First-principles data

In experiments on WP (B31, Pnma), the band gap is 0 eV (a metal, no gap). Calculations on WP (P-6m2) with optB88-vdW yield a calculated E_gap of 0.00 eV. With GGA-PBE, we obtain for ScFeGe (P-62m) (-1.6% [0001] uniaxial strain) a mean transverse strain ε_trans of 0.496 %. Calculations on Zn2SeTe (R3m) (+0.5% biaxial strain parallel to (0001)) with GGA-PBEsol yield a lowest Γ-point phonon frequency excluding acoustic modes (imaginary reported as negative) of 44.72 cm⁻¹. Calculations on ScTi6W (P-6m2) with r2SCAN+rVV10 (remark: doubtful: it includes the strain energy of another functional's geometry) yield a formation energy of 0.13 eV/atom. Calculations on BaPbZr2O6 (Cm) with mBJ yield an electron effective mass m* of 0.78 m₀. Calculations on magnesium orthosilicate (Mg2SiO4) (P-3m1) (+1.5% biaxial strain parallel to (10-10)) with PET-OMat-S+D3(BJ) (machine-learned potential) yield a lowest Γ-point phonon frequency excluding acoustic modes (imaginary reported as negative) of 138.7 cm⁻¹. With GGA-PBE, we obtain for Li2Pt7Pd7 (Cm) (+0.8% biaxial strain parallel to (010)) an electronic DOS in a window of about ±0.4 eV centered on the Fermi energy of 1.095 states/eV per atom, a strain energy of 1.533 meV atom⁻¹ and an avg. in-plane stress (+ = tension) of 2.438 GPa. Calculations on WMoTe4 (P-3m1) with LDA yield a calculated E_gap of 0.70 eV. Calculations on Ca2PbSnO6 (Pmm2) with GGA-PBE yield a formation energy of -1.86 eV/atom. With GGA-PBE, we obtain for Tb2FeGe3 (Pnma) a unit cell dimension a of 6.215 Å, a b lattice parameter of 4.372 Å and a unit-cell parameter c of 17.31 Å. Calculations on HfZr2TiO8 (C222) (-1% biaxial strain in the (001) plane) with LDA yield a strain energy of 1.635 meV atom⁻¹ and an avg. in-plane stress (+ = tension) of -1.877 GPa. Calculations on Ag3Cu2In (P-6m2) (-1.5% biaxial strain parallel to (0001)) with GGA-PBE yield an out-of-plane strain ε_⊥ for the (0001) orientation of 1.006 %. With GW (G₀W₀@PBE), we obtain for NaTlO (P6_3mc) (+1% biaxial strain parallel to (0001)) a calculated E_gap of 1.60 eV. When unstrained GeO2 (rutile, P42/mnm) is measured, the band gap is 4.68 eV (10 K, optical absorption). With GW (G₀W₀@PBEsol), we obtain for argutite (germania) (+1.5% [001] uniaxial strain) a calculated minimum vertical band gap of 3.462 eV. With GGA-PBEsol, we obtain for GeSi3O8 (Fmm2) a formation energy of -2.55 eV/atom. With PET-OMat-S (machine-learned potential), we obtain for Fe5Cu4Pt (P4/mmm) a Voigt–Reuss–Hill shear modulus of 71.83 GPa, an E_Hill of 187.3 GPa, a C11 of 290.6 GPa, a C12 of 71.08 GPa, a C13 of 128.6 GPa and a C33 of 200.4 GPa.